First-principles data

CaTiO2S (space group P4/mmm) / r²SCAN (remark: doubtful) / mh* (harmonic average over directions): 1.433 m_0
VW3Ge4Si4 (space group No. 44), at a pressure of 7.5 GPa / GGA-PBE / computed band-gap energy: 0.0 eV
MoSiAs (space group P4/nmm) / BLYP / DOS within ~0.2 eV of EF: 0.643 states/eV per atom
Bi3Se4 (space group No. 166), uniaxially strained by -0.8% along [11-20] / PBE+D3(BJ) / length of lattice vector c: 36.74 Å / crystal density: 7.898 g cm⁻³ / mean nearest-neighbor separation: 2.910 Å / shortest Bi nearest-neighbour distance: 2.863 Å / maximum first-shell bond length around bismuth: 3.149 Å / strain averaged over the two transverse directions: 0.417 %; vs observed: unstrained Bi3Se4 (rhombohedral, related to tetradymite, R-3m): a = 4.23, c = 40.5 Å (hexagonal axes, electron diffraction)
hcp Sc (space group P63/mmc) / GGA-PBEsol / average volume per atom: 24 A^3/atom; vs observed: volume 24.97 Å³/atom (diffraction)
ordered GeS0.2Se0.8 (space group No. 166) / GGA-PBE / formation energy: -0.2 eV/atom
beta-InSe / PBE+D3(BJ) / average volume per atom: 29 A^3/atom
Ba2CaTi3O9 (space group Cmmm), +2.4% shear strain between [001] and [100] / AM05 (remark: doubtful: the result may have an error that comes from the set-up or the analysis) / electron effective mass m*: 0.54 m_0